Calculated properties

compound  space group  system  method  result  measured
Y10BC  P21/m  2 + 2 superlattice  PBEsol  ΔEf -0.04 eV per atom  -
Rh2BiSbS2  P21  2 + 2 superlattice  HSE06  ΔEf -0.69 eV per atom  -
rhombohedral O3 Si1 Zn1  No. 161  -  r²SCAN  onset energy of strong light absorption (abs. coeff. 10/μm) 6.192 eV; R(589 nm) 9.639 %; refractive index at 589 nm 1.901; extinction coefficient at 589 nm 0.000; refractive index at 193 nm 2.201; extinction coefficient at 193 nm 0.179  O3 Si1 Zn1 (amorphous): refractive index 1.65 (at 589 nm)
tetragonal ordered Ta0.5Nb0.5MnNi2  No. 123  1 + 1 superlattice  r²SCAN  density of states N(E) averaged over approximately EF ± 0.4 eV 0.657 states/eV per atom; spin polarization around the Fermi energy -48.71 %; max. atomic spin moment ms 3.047 μ_B  -
NbRu2Al  P4/mmm  -  r²SCAN  atomic volume 14.5 Å³ per atom  NbRu2Al (Fm-3m): volume 14.43 Å³/atom (diffraction)
TaNbCSe2  -  sheet  HSE12s  computed energy band gap 0.00 eV  -
hexagonal Ba1 Cs1 Sb1  No. 194  -  TPSS  atomic volume 42.7 Å³ per atom  -
tetragonal Au1 Cd4 Rh1  No. 123  -  r2SCAN+SOC  atomic volume 22.0 Å³ per atom  -
tetragonal ordered NaSrZn0.5Hg0.5Bi  No. 115  1 + 1 superlattice  HSEsol  computed energy band gap 0.39 eV  -
orthorhombic Ag1 Cs1 F5 K1  No. 25  2 + 2 superlattice  r²SCAN  ΔEf -2.15 eV per atom  -
Ti2Ni2SiGe  P21/m  2 + 2 superlattice  PET-OMat-S (machine-learned potential)  atomic volume 13.6 Å³ per atom  -
MoWGe4  Cmmm  1 + 1 superlattice  LDA  atomic volume 14.6 Å³ per atom  -